Co4Mn4K3As7 (space group P4/mmm) by r2SCAN → volume 20.4 Å^3/atom
NiCaSb (space group F-43m) by r2SCAN → volume 21.8 Å^3/atom
Ag2MgNd (space group R-3m) by PBEsol → volume 21.8 Å^3/atom
Pt2Te3 (space group R-3m) by r²SCAN+rVV10 → volume 24.0 Å^3/atom; vs experimental value: volume = 23.54 Å³/atom (diffraction)
SnCdCa2S4 (space group Pmmm) by vdW-DF-cx → volume 22.3 Å^3/atom
Cu3KSe2 (space group P-3m1) by r2SCAN → volume 25.4 Å^3/atom
Rb2Ag(CN)2 (space group P-1) by r2SCAN → volume 32.1 Å^3/atom
SnAs2 (space group P-3m1) by r2SCAN → volume 22.5 Å^3/atom
GaO2H (space group Pca2_1) by r2SCAN → volume 7.9 Å^3/atom; vs experimental value: GaO2H (Pnma): volume = 8.21 Å³/atom (303 K, diffraction)
ScCr4Fe8 (space group I4/mmm) by PBEsol → volume 11.4 Å^3/atom
TlCrO3 (space group P6322) by r²SCAN+U → volume 12.5 Å^3/atom
VAgK2Se4 (space group Fddd) by PBE → volume 30.7 Å^3/atom; vs experimental value: volume = 28.67 Å³/atom (diffraction)
KBiP2S6 (space group P21) by r²SCAN+rVV10 → volume 23.9 Å^3/atom; vs experimental value: volume = 24.25 Å³/atom (293 K, diffraction)
Mg3CrN4 (space group I-42m) by r2SCAN → volume 12.0 Å^3/atom
VLiS2 (space group R-3m) by r2SCAN → volume 15.9 Å^3/atom; vs experimental value: VLiS2 (P-3m1): volume = 15.19 Å³/atom (diffraction)
Al2NiY3Si3 (space group Amm2) by r2SCAN → volume 18.9 Å^3/atom
Ni2TeI (space group P4mm) by r2SCAN → volume 23.8 Å^3/atom
AlF3 (space group Cmmm) by HSE06 → volume 12.5 Å^3/atom; vs experimental value: AlF3 (R-3c): volume = 10.92 Å³/atom (diffraction)
CrScF5 (space group C2/c) by r²SCAN+U+rVV10 → volume 14.1 Å^3/atom
Ag2MgTh (space group Fm-3m) by r2SCAN → volume 22.8 Å^3/atom
Li3Ti2V2O8 (space group C2/m) by r2SCAN → volume 9.6 Å^3/atom
KSn2IrS6 (space group P-31m) by r2SCAN → volume 27.5 Å^3/atom
Bi2AuAgBa2 (space group Pmmn) by r2SCAN → volume 33.3 Å^3/atom
PbGeTe2 (space group R3m) by PBE → volume 31.5 Å^3/atom